cubic MnF2 (manganese fluoride) (space group #225) | r²SCAN+U+rVV10 | average volume per atom 11 Å³/atom; vs measured: MnF2 (P42/mnm): volume 13.10 Å³/atom (diffraction)
RbLi3Br4 (space group P63mc) | r²SCAN+rVV10 | crystal density 2.91 g/cm³ | energy relative to competing phases 89 meV atom⁻¹ | atomisation energy per atom 3.16 eV/atom
monoclinic ordered BiGa0.5Al0.5O3 (space group #8) | r²SCAN+rVV10 | formation energy -2.0 eV/atom
rhombohedral NaLi2Zn3P3 (sodium lithium zinc phosphide) (space group #160) | r²SCAN+rVV10 | energy relative to competing phases 60 meV atom⁻¹ | atomisation energy per atom 2.78 eV/atom
orthorhombic LaAuGa intermetallic (space group #62) | DFT (r2SCAN) | average volume per atom 23 Å³/atom
Pb2(SeO3)(SeO4) (space group P21/m) | r²SCANh | average volume per atom 16 Å³/atom
triclinic MnReO4 (manganese rhenium oxide) (space group #2) | r²SCAN+U | calculated VBM–CBM gap 0.5 eV
tetragonal Co2(PO4)F (space group #141) | r²SCAN+U | crystal density 4.22 g/cm³ | energy relative to competing phases 11 meV atom⁻¹
monoclinic Tl3ScF6 (thallium scandium fluoride) (space group #15), no spin | DFT (r2SCAN) | calculated VBM–CBM gap 4.2 eV
monoclinic Na3AgCu2O6 (sodium silver copper oxide) (space group #12) | r²SCAN+rVV10 | shear elastic modulus 36 GPa | Young's modulus 92 GPa
tetragonal Cr4Rh3Ge (chromium rhodium germanide) (space group #123) | DFT-PBE | crystal density 9.08 g/cm³ | energy relative to competing phases 50 meV atom⁻¹ | atomisation energy per atom 4.83 eV/atom | density of states at the Fermi level 0.59 per eV per atom
orthorhombic ThReB4 (thorium rhenium boride) (space group #65) | DFT (r2SCAN) | average volume per atom 11 Å³/atom
tetragonal TiSiS (space group #129) | DFT (r2SCAN) | crystal density 4.02 g/cm³ | atomisation energy per atom 5.17 eV/atom | density of states at the Fermi level 0.22 per eV per atom
tetragonal KCrO2 (potassium chromium oxide) (space group #122) | DFT (r2SCAN) | average volume per atom 15 Å³/atom; vs measured: KCrO2 (R-3m): volume 11.97 Å³/atom (diffraction)
hexagonal RbTi(CO3)2 (space group #194) | r²SCAN+rVV10 | formation energy -2.1 eV/atom
orthorhombic B4CO4 (space group #36) | DFT (r2SCAN) | shear elastic modulus 207.9 GPa | Young's modulus 493 GPa
HfGe2O6 (space group P42/mnm) | hybrid DFT (HSE06) | calculated minimum vertical gap between the valence and conduction bands 4.41 eV
hexagonal Li6Pt2Sn intermetallic (space group #191) | DFT (r2SCAN) | magnetic moment 0.0 μB per atom
Sr2ZnN2 (space group I4/mmm) | r²SCAN+rVV10 | crystal density 4.76 g/cm³ | energy relative to competing phases -149 meV atom⁻¹ | atomisation energy per atom 3.80 eV/atom
rhombohedral BePt(CN)2 (space group #160) | DFT (r2SCAN) | calculated minimum vertical gap between the valence and conduction bands 0.43 eV
Tl2FePdF6 (space group P4/mmm) | r²SCAN+U | formation energy -2.0 eV/atom
tetragonal LiBeP (lithium beryllium phosphide) (space group #129) | DFT-PBE | crystal density 2.00 g/cm³ | energy relative to competing phases -126 meV atom⁻¹ | atomisation energy per atom 3.54 eV/atom; vs measured: density 1.98 g/cm³ (anti-PbFCl type)
MnTi2I6 (space group P-31m) | r²SCAN+U+rVV10 | magnetic moment 0.0 μB per atom
Pd2F5 (space group C2221) | DFT (r2SCAN) | magnetic moment 0.0 μB per atom